Within HSE, HgCdS2 (I-42d) is found to have a calculated minimum vertical gap between the valence and conduction bands of 1.25 eV. Within HSE, hexagonal ScRbO₂ (#194) is found to have a calculated minimum vertical gap between the valence and conduction bands of 5.56 eV. Within r²SCAN, tetragonal NiRbO₂ (#122) is found to have a calculated minimum vertical gap between the valence and conduction bands of 1.24 eV. Within HSE, BeHF (P-1) is found to have a calculated minimum vertical gap between the valence and conduction bands of 7.30 eV. monoclinic Y₂(OH)₂F₄·3H₂O (#12) was studied in r²SCAN+rVV10, where its calculated minimum vertical gap between the valence and conduction bands equals 6.31 eV. Within HSE, CsSn (I41/a) is found to have a calculated minimum vertical gap between the valence and conduction bands of 1.36 eV. Within HSE, ScAl2SbTe6 (Pm) is found to have a calculated minimum vertical gap between the valence and conduction bands of 1.22 eV. kesterite copper zinc germanium sulfide (#82) was studied in HSE, where its calculated minimum vertical gap between the valence and conduction bands equals 1.91 eV. In the lab, it shows a band gap of 2.25 eV (single crystal, spectroscopic ellipsometry at room temperature).